DFT results

When Pt8SeS7 (P1) is calculated with PBEsol, the ΔEf is -0.4 eV per atom. When BaSrGe2 (Pmc21) is calculated with r2SCAN+D3(BJ)-ATM, the ΔEf is -0.7 eV per atom. We ran WC on Rh3Pt12Cu (P4/mmm) (remark: doubtful: it includes the strain energy of another functional's geometry) and found that its ΔEf is 0.0 eV per atom. When In2NbVO8 (I-4) is calculated with PBEsol, the ΔEf is -2.2 eV per atom. When Cs2MgBr4 (I4/mmm) is calculated with MS1, the ΔEf is -1.9 eV per atom. When arsenopyrite-type rhodium diantimonide is calculated with r2SCAN+SOC (remark: doubtful: it includes the strain energy of another functional's geometry), the ΔEf is -0.5 eV per atom. We ran AM05 on hexagonal Ni3In (remark: doubtful: it includes the strain energy of another functional's geometry) and found that its ΔEf is -0.1 eV per atom. When it is measured, the formation enthalpy is -47.1 kJ/mol (at 298 K). When IrAsTe (P213) is calculated with mBEEF (remark: doubtful: it includes the strain energy of another functional's geometry), the ΔEf is -0.5 eV per atom. We ran r2SCAN+SOC on AuCu3In (Imma) (remark: doubtful: it includes the strain energy of another functional's geometry) and found that its ΔEf is 0.0 eV per atom. When Hf6In2S (Fm-3m) is calculated with LDA (remark: doubtful: it includes the strain energy of another functional's geometry), the ΔEf is -0.5 eV per atom. We ran rev-vdW-DF2 on Mo2STe3 (Pmn21) and found that its ΔEf is -0.4 eV per atom. When V7Co6 (R-3m) is calculated with PBEsol, the ΔEf is -0.2 eV per atom.